Computed values

Q: What does vdW-DF-cx+U give for tetragonal Sm$_2$AuAgSb$_4$ (P$\bar{4}$m2) (remark: not the ground state)?
A: The calculated electronic band gap is 0.00 eV.

Task: estimate the r²SCAN result for monoclinic Fe$_3$Ni$_3$Se$_8$ (C2/m).
Answer: magnetic moment per atom 0.27 μB/atom

Q: What does GGA-PBE give for cubic Cd$_3$P$_2$ (Ia$\bar{3}$)?
A: The ρ$_{calc}$ is 5.478 g cm⁻³, the mean NN distance is 2.575 angstrom, the a is 12.46 angstrom and the average distance from the Cd site to its 4 nearest neighbors is 2.702 angstrom.
In experiments on Cd3P2 (P42/nmc), the density is 5.6 g/cm³ (300 K, X-ray).

Task: estimate the GGA-PBE result for rhombohedral KLiNb$_2$O$_6$ (R3) (in the unit cell of LiAgNb$_2$O$_6$).
Answer: mean NN distance 1.997 angstrom and average distance from the K site to its 6 nearest neighbors 2.595 angstrom

Task: estimate the r²SCAN result for a sheet of AlN.
Answer: wavenumber of the lowest-lying optical phonon at the Brillouin zone centre (negative if imaginary) 442.4 cm-1

Task: estimate the GGA-PBEsol result for a sheet of WSSe (in-plane strain: -1%, biaxial).
Answer: calculated electronic band gap 1.72 eV

Task: estimate the WC result for L12 Ni$_3$Fe (Pm$\bar{3}$m).
Answer: magnetic moment per atom 1.19 μB/atom
Experiment gives Ni3Fe (Pm-3m) a saturation moment per atom of 1.22 μB (single crystal, 300 K, atomically ordered, volume magnetization).

Task: estimate the r²SCAN result for trigonal LaAlO$_3$ (P3m1).
Answer: ρ$_{calc}$ 5.270 g cm⁻³, mean NN distance 2.028 angstrom, a 3.507 angstrom, cell parameter along the c axis 6.327 angstrom and average distance from the Al site to its 4 nearest neighbors 1.963 angstrom
In the lab, LaAlO3 (perovskite, R-3c) shows a density of 6.532 g/cm³ (from unit-cell volume).

Q: What does rev-vdW-DF2 give for 2H-PbI2 (P-3m1) (-1.5% biaxial strain in the (0001) plane) (remark: without LO-TO splitting)?
A: The ω$_{max}$(Γ) is 114 cm-1.
Experiment gives PbI2 (layered hexagonal, P-3m1) a highest zone-centre phonon of 94.1 cm⁻¹ (film, 300 K, Raman).

Q: What does r²SCAN give for MgSeO4 (Cmcm) (+1.5% biaxial strain in the (001) plane)?
A: The calculated electronic band gap is 3.47 eV.

Q: What does GGA-PBE give for zinc-blende Si$_{0.5}$Ge$_{0.5}$ ((110) biaxial strain, ε = +2.4%)?
A: The volume is 22.9 Å³ per atom.

Q: What does optB86b-vdW give for B1 ScN?
A: The compression modulus is 210 GPa.
When it is measured, the bulk modulus is 221 GPa (powder, synchrotron XRD in a diamond anvil cell to 53.9 GPa).

Q: What does PET-OMat-S (machine-learned potential) give for Ru2GeSi (P21) (-0.75% uniaxial strain along [010])?
A: The volume is 13.9 Å³ per atom.

Task: estimate the MS2 result for wurtzite CuCl (P63mc).
Answer: calculated electronic band gap 0.72 eV
In experiments on CuCl (F-43m), the band gap is 3.4 eV (0 K).

Q: What does GGA-PBEsol give for rhombohedral ordered Sn$_{0.5}$Ge$_{0.5}$Se (R$\bar{3}$m)?
A: The volume is 23.8 Å³ per atom.

Task: estimate the PBE+D3(BJ) result for rhombohedral Zn$_2$AsI (R3m) (remark: without LO-TO splitting).
Answer: ω$_{max}$(Γ) 261 cm-1

Q: What does GW (G0W0@PBE) give for matlockite-type SrFCl (P4/nmm)?
A: The calculated electronic band gap is 8.74 eV.

Q: What does GGA-PBE give for tetragonal NbAlN (P4/nmm)?
A: The a is 2.967 angstrom, the cell parameter along the c axis is 9.007 angstrom, the ρ$_{calc}$ is 5.606 g cm⁻³ and the mean NN distance is 2.291 angstrom.

Q: What does PBE+D3(BJ) give for trigonal W$_2$V$_2$S$_5$Se$_3$ (P3m1)?
A: The ρ$_{calc}$ is 6.688 g cm⁻³, the mean NN distance is 2.416 angstrom, the a is 3.192 angstrom, the cell parameter along the c axis is 24.39 angstrom and the average distance from the V site to its 6 nearest neighbors is 2.431 angstrom.

Task: estimate the r2SCAN+D3(BJ) result for Na2S3 (Cmc21).
Answer: calculated electronic band gap 1.47 eV

Task: estimate the mBJ result for trigonal MgCo$_2$O$_3$ (P3m1).
Answer: highest spin magnetic moment among all atomic sites 2.735 Bohr magnetons

Q: What does GFN1-xTB (tight binding) give for In3Ga2P5 (R3m)?
A: The wavenumber of the lowest-lying optical phonon at the Brillouin zone centre (negative if imaginary) is 37.11 cm-1.

Q: What does GGA-PBEsol give for a sheet of InS (uniaxial strain of +2.4% parallel to the shortest primitive vector, no Poisson relaxation)?
A: The mean NN distance is 2.522 angstrom, the z$_{max}$ − z$_{min}$ of the atomic positions is 5.107 angstrom, the d$_{min}$(S–first shell) is 2.522 angstrom and the longest S bond length in the first coordination shell is 2.533 angstrom.

Task: estimate the PET-OMat-S (machine-learned potential) result for tetragonal Ba$_2$La$_2$CdO$_6$ (I4/mmm).
Answer: wavenumber of the lowest-lying optical phonon at the Brillouin zone centre (negative if imaginary) -144.3 cm-1